Simulation summary

compound, symmetry, case, expt., theory, remark, result
K2PtH4, "P42/mnm, No. 136", "(100) facet, 13.9-Å-thick slab", -, HISS, -, computed electronic band gap 4.49 eV
PtAl2, -, "(311) slab, thickness ≈ 7 Å", -, SOGGA, -, electron work function 4.48 eV
MgZrRhZn, "F-43m, No. 216", "(110) facet, 6.8-Å-thick slab", -, r2SCAN-L, -, DOS near EF (about ±0.2 eV) 0.795 states/eV per atom
AsP, "R-3m, No. 166", "freestanding sheet, N = 2 layers", "bulk P0.5As0.5 (alloy, Cmce): band gap = 0.26 eV (absorption edge from polarised infrared reflection)", HSEsol, -, computed direct band gap 2.341 eV
RhPdO2, R-3m, -, -, r2SCAN, -, average volume per atom 12.0 Å³/atom
TiPdGe, "P-62m, No. 189", "Pb_Ge (next to 6 Pd and 3 Ti), x_Pb = 16.7%", -, r2SCAN-L, "doubtful: the average over energy may be far from the value at the Fermi level itself, and can even change the other way", DOS near EF (about ±0.4 eV) 0.649 states/eV per atom
Sr2PdCu3Sn4, "P-4m2, No. 115", "neutral Va_Cu (4-fold site), supercell size: 30 atoms, reference: pure elements", -, OFR2, doubtful: it includes the strain energy of another functional's geometry, formation enthalpy 0.53 eV
Nb2GaC MAX phase, "P63/mmc, No. 194", "Si_C, 1 in every 8 substituted", -, PBEsol, -, energy of substitution 3.24 eV